Benchmark for YbIr (Pm-3m)

### Lattice constant a
| source | value | notes |
|---|---|---|
| r²SCAN | 3.355 Å | calculated |
| experiment | 3.346 Å | diffraction |

### Volume
| source | value | notes |
|---|---|---|
| N12 | 17.77 Å³/atom | calculated |
| r²SCAN | 18.91 Å³/atom | calculated |
| PBEsol | 18.39 Å³/atom | calculated |
| PBE | 19.39 Å³/atom | calculated |
| PET-OMat-S (machine-learned potential) | 19.15 Å³/atom | calculated |
| experiment | 18.73 Å³/atom | diffraction |